First-principles data

| Formula | Symmetry | Theory | Bulk modulus [GPa] | expt. |
|---|---|---|---|---|
| TiFeGe | Pnma | r2SCAN | 142 | - |
| Li2GdSiN3 | C2/m | r²SCAN+rVV10 | 80 | - |
| Sb2Te3 | P-3c1 | r²SCAN+D4 | 24 | Sb2Te3 (alpha, rhombohedral, R-3m): bulk modulus = 36.1 GPa (powder, equation of state from earlier experiments) |
| ordered Ba0.5Ca0.5O2 | P21/c | r2SCAN | 87 | - |
| Zn2GaAsS2 | Imm2 | r2SCAN | 75 | - |
| Pt4AgAu | P3m1 | r2SCAN | 212 | - |
| NaInH4 | Cmcm | r2SCAN | 13 | - |
| Y2AuAlO5 | P-6m2 | r2SCAN | 154 | - |